DFT results

PBE+U predicts that β-Li<sub>3</sub>VO<sub>4</sub> has a lattice constant a of 6.369 Å, a lattice constant b of 5.489 Å and a lattice constant c of 5.016 Å. As measured, it has a = 6.326, b = 5.446, c = 4.947 Å (diffraction, on the paper's own axes).
DFT (PBEsol) gives ordered Ga<sub>0.25</sub>Al<sub>0.75</sub>N [Cm, no. 8] a lattice constant a of 11.45 Å, a lattice constant b of 3.130 Å, a lattice constant c of 5.417 Å, a density of 4.013 g/cm³, a mean distance to the nearest neighbour of 1.898 Å and a β of the conventional cell of 118.2 °.